DFT results

[r2SCAN] trigonal RbPbTlBr6 (P312), +0.75% isotropic strain within the (11-20) plane: calculated electronic band gap = 1.66 eV
[PBEsol] LiAgB2O4 (I-4): calculated electronic band gap = 2.56 eV
[DD-r²SCANH] 2H-MoTe2: calculated electronic band gap = 1.12 eV; vs measured: band gap 0.88 eV (2H, 300 K, infrared measurement at ambient conditions)
[HSE12] orthorhombic NiB (Cmcm): calculated electronic band gap = 0.00 eV; vs measured: band gap 0 eV (metallic, no gap)
[HISS+SOC] orthorhombic Ca2Cd2SiGe (Imma): calculated electronic band gap = 0.00 eV
[PBEsol] trigonal ZrTiN2 (P-3m1): calculated electronic band gap = 0.00 eV
[HSE12s] rhombohedral ZnIn4P4S (R3m): calculated electronic band gap = 1.40 eV
[HSE06] Ta2PtPd (Cmmm): calculated electronic band gap = 0.00 eV
[HSE06] zinc-blende MgSe, -2.25% isotropic strain within the (110) plane: calculated electronic band gap = 3.61 eV; vs measured: unstrained MgSe (zinc blende, F-43m): band gap 4.05 eV (300 K)
[HSE03] Ta2NbVS8 (Pmm2): calculated electronic band gap = 0.00 eV
[r2SCAN] orthorhombic SiC (Imm2), +1.5% isotropic strain within the (010) plane: calculated electronic band gap = 0.86 eV; vs measured: unstrained SiC (4H polytype, P63mc): band gap 3.26 eV
[HISS] hexagonal AgF2H (P63/mmc): calculated electronic band gap = 4.59 eV
[HSE12s+SOC] In4BAs2PSb2 (Cm), -1.6% biaxial strain in the (001) plane: calculated electronic band gap = 0.39 eV
[AM05] trigonal SnSi5C6 (P3m1), -2.4% isotropic strain within the (0001) plane: calculated electronic band gap = 0.35 eV
[SCAN+rVV10] tetragonal Ta5Rh (P4/mmm), +1% isotropic strain within the (001) plane: calculated electronic band gap = 0.00 eV
[GW (G₀W₀@r²SCAN)] BaSr5Si2O10 (Fmm2): calculated electronic band gap = 5.66 eV
[WC] Mg3ZnO4 (P-6m2): calculated electronic band gap = 2.33 eV
[DD-RSH-CAM] CaBi2ZrO6 (R-3): calculated electronic band gap = 4.64 eV
[r2SCAN] monoclinic Zr4CO3 (P2/m), at the lattice parameters of Zr4CN3: calculated electronic band gap = 0.00 eV
[rev-vdW-DF2] orthorhombic NiAl3 (Pmmm): calculated electronic band gap = 0.00 eV; vs measured: NiAl3 (Pnma): band gap 0 eV (metallic, no gap)
[HSE06] tetragonal MgSc2SiN4 (I-42m): calculated electronic band gap = 3.65 eV
[HSE06] orthorhombic MgHfCuIn (Imm2): calculated electronic band gap = 0.00 eV
[LDA] rhombohedral Hg2Zn3SeTe4 (R3m): calculated electronic band gap = 0.00 eV
[HSE06] Ag2HSeI (P21/m), on the lattice of K2HSeI (remark: doubtful: a control may not isolate what it is meant to, or may not be quite as described): calculated electronic band gap = 2.30 eV